Calculated properties

| Formula | Symmetry | System | Theory | Result | measured |
|---|---|---|---|---|---|
| rhombohedral Li2NbBiO6 | No. 146 | - | AM05 | harmonic average of the effective mass of holes over crystal directions 2.203 m_e | - |
| tetragonal Fe2CoCu | No. 139 | - | GGA-PBEsol | E_f 0.09 eV per atom | - |
| wurtzite ZnS | No. 186 | - | PET-MAD-S 1.6 (machine-learned potential) | cell volume per atom 19.6 Å^3/atom | volume 19.81 Å³/atom (diffraction) |
| WC-type NbN | P-6m2 | at 2.5 GPa | r²SCAN | N(E) within ~0.2 eV of E_F 0.085 states/eV per atom | - |